Simulation summary

Formula; Space group; experiment; Functional; Bulk modulus K [GPa]
CuAlP2Se6; R3; -; DFT-r2SCAN; 24
ZrZn2Al; P4/mmm; -; DFT-r2SCAN; 110
Pd7Te3; C2/m; -; DFT-r2SCAN; 108
Zn3Ga7Ge3N13; P63; -; DFT-r2SCAN; 187
Ti3Re23Si3; R3m; -; DFT-r2SCAN; 328
Gd3AlS6; Cmc21; -; DFT-r2SCAN; 68
Ca3HgO2(O2)2; C2; -; DFT-r2SCAN; 88
NaNi34Zn23GaGe5; Cmmm; -; DFT-r2SCAN; 165
MnCoB8; P2/m; -; DFT-r2SCAN; 272
Li5BiMgSn5O16; C2221; -; DFT-r2SCAN; 93
Al(TeO3)(OH); P21/m; -; r2SCAN+D4; 54
CoCu2Ga7; P4/mnc; -; DFT-r2SCAN; 109
Sr2HfTe4; Pbam; -; r2SCAN+rVV10; 39
Na10TaGaP6; Pc; -; DFT-r2SCAN; 34
Mo3B2S9; P-62m; -; r2SCAN+rVV10; 48
Cd3ZnO4; R-3m; -; r2SCAN+rVV10; 163
In24GeBi22Te; Pmm2; -; r2SCAN+rVV10; 36
KAl5Sb4Te2; I-4m2; -; r2SCAN+rVV10; 42
Ga10Se13; R3; -; r2SCAN+rVV10; 28
VRh6Zn5; Cmmm; -; DFT-r2SCAN; 206
Zn4B6O13; I-43m; bulk modulus 196 GPa (from ultrasonic elastic constants); r2SCAN+rVV10; 205
Mo3Ga2N2; P-6m2; -; DFT-r2SCAN; 229
Ti11Si6Te2; Cmce; -; DFT-r2SCAN; 131
Mg3CoV4P16O48; P2; -; r2SCAN+U; 67